{"formula": "Sr2HfZrO6", "sg": "I4/m, no. 87", "xc": "MACE-MPA-0 (machine-learned potential)", "volume [Å³ per atom]": 14.2}
{"formula": "Si4Ge3C", "sg": "P-43m, no. 215", "case": "under uniaxial strain of -1.5% in the [111] direction", "xc": "PET-OMAD-S (machine-learned potential)", "energy relative to the unstrained cell [meV/atom]": 1.495, "uniaxial stress, positive in tension [GPa]": -2.097}
{"formula": "SnGeO4", "sg": "Pmn21", "case": "+2.25% shear strain between [001] and [100]", "xc": "HSE06@PBE", "theoretical band gap [eV]": 2.36}
{"formula": "V6O7F5", "sg": "Amm2", "case": "Amm2 order with 62% unlike pairs", "xc": "DFT (PBEsol)", "net magnetic moment [μB per atom]": 0.61}
{"formula": "ordered Sc0.5Ga0.5N", "sg": "R-3m, no. 166", "xc": "PET-OMat-S+D3(BJ) (machine-learned potential)", "formation energy [eV per atom]": -1.13}
{"formula": "In4AsP3", "sg": "P-43m", "xc": "DFT (LDA)", "volume [Å³ per atom]": 25.3}
{"formula": "ordered Hf0.5Zr0.5S2", "case": "2D form, in-plane strain: +1.5%, biaxial", "xc": "DFT (r2SCAN)", "ionization potential [eV]": 6.86}
{"formula": "AgCuAl", "sg": "I4mm, no. 107", "xc": "MS2", "remark": "doubtful: it includes the strain energy of another functional's geometry", "formation energy [eV per atom]": -0.13}
{"formula": "KCrH3", "sg": "Pm-3m, no. 221", "xc": "PET-OMat-S (machine-learned potential)", "volume [Å³ per atom]": 11.8}
{"formula": "ordered Ta0.5Nb0.5C", "sg": "R-3m, no. 166", "case": "under uniaxial strain of +2.25% in the [0001] direction", "xc": "MACE-MPA-0 (machine-learned potential)", "remark": "without LO-TO splitting", "highest zone-center phonon frequency [cm⁻¹]": 654}
{"formula": "γ-lithium orthovanadate", "case": "under uniaxial strain of -1.5% in the [001] direction", "xc": "DFT (r2SCAN)", "theoretical band gap [eV]": 4.31, "experiment": "unstrained Li3VO4 (Pmn21): optical gap 3.87 eV (single crystal, UV-visible transmission edge)"}
{"formula": "Ga2Al2NAs3", "sg": "Amm2", "xc": "PET-MAD-S 1.6+D3(BJ) (machine-learned potential)", "formation energy [eV per atom]": -0.40}
{"formula": "Cs2CuAsI6", "sg": "Fm-3m, no. 225", "xc": "DFT (PBEsol)", "volume [Å³ per atom]": 37.2}
{"formula": "IrNiGeSi", "sg": "Pmc21, no. 26", "case": "under uniaxial strain of -1% in the [010] direction", "xc": "DFT (PBEsol)", "density of states within about 0.2 eV of the Fermi level [states/eV per atom]": 0.336, "energy relative to the unstrained cell [meV/atom]": 0.573, "uniaxial stress, positive in tension [GPa]": -1.428}
{"formula": "Zn4SSeTe2", "sg": "P3m1", "xc": "Stillinger-Weber (force field)", "shear modulus (Hill average) [GPa]": 34.13, "Young's modulus (Hill average) [GPa]": 90.40, "elastic constant C11 [GPa]": 153.0, "elastic constant C12 [GPa]": 75.23, "elastic constant C13 [GPa]": 53.08, "elastic constant C33 [GPa]": 117.1}
{"formula": "RbPb2PBr2", "sg": "P-6m2, no. 187", "case": "(0001) in-plane biaxial strain of -2%", "xc": "DFT (r2SCAN)", "volume [Å³ per atom]": 31.8}
{"formula": "zinc-blende aluminum phosphide", "sg": "F-43m, no. 216", "case": "(001) in-plane biaxial strain of +0.8%", "xc": "DFT (r2SCAN)", "theoretical band gap [eV]": 1.83, "experiment": "unstrained AlP (F-43m): band gap 2.5 eV (0 K)"}
{"formula": "AlB7N8", "sg": "Cm", "xc": "PBE+D3(BJ)", "remark": "doubtful", "hole mass (harmonic mean over directions) [m_e]": 1.082}
{"formula": "CdHgZn3S5", "sg": "R3m, no. 160", "case": "(11-20) in-plane biaxial strain of -2.25%", "xc": "DFT (PBEsol)", "hole mass (harmonic mean over directions) [m_e]": 0.394, "energy relative to the unstrained cell [meV/atom]": 7.794, "mean in-plane stress, positive in tension [GPa]": -2.426}
{"formula": "In2Al2P3As", "sg": "Amm2, no. 38", "xc": "DFT (PBEsol)", "density [g/cm³]": 4.009, "mean distance to the nearest neighbour [Å]": 2.434, "lattice constant a [Å]": 4.037, "lattice constant b [Å]": 8.102, "lattice constant c [Å]": 11.43, "mean distance from the In site to its 4 nearest neighbours [Å]": 2.550}
{"formula": "RuCuAl4", "sg": "P4/mmm, no. 123", "case": "(110) in-plane biaxial strain of +1.5%, no out-of-plane cell relaxation", "xc": "DFT (PBEsol)", "theoretical band gap [eV]": 0.00}
{"formula": "HfO2", "case": "sheet", "xc": "hybrid DFT (HSE06)", "theoretical smallest direct gap [eV]": 6.783}
{"formula": "RhCoPt2", "sg": "P4/mmm, no. 123", "xc": "DFT (PBE)", "net magnetic moment [μB per atom]": 0.72}
{"formula": "ordered Si0.75Ge0.25O2", "sg": "R-3, no. 148", "xc": "DFT (PBEsol)", "elastic constant C33 [GPa]": 549.8, "elastic constant C44 [GPa]": 233.9, "Poisson's ratio (Hill average)": 0.234, "longitudinal speed of sound in a polycrystal [km/s]": 10.59, "transverse speed of sound in a polycrystal [km/s]": 6.245, "elastic Debye temperature [K]": 1044}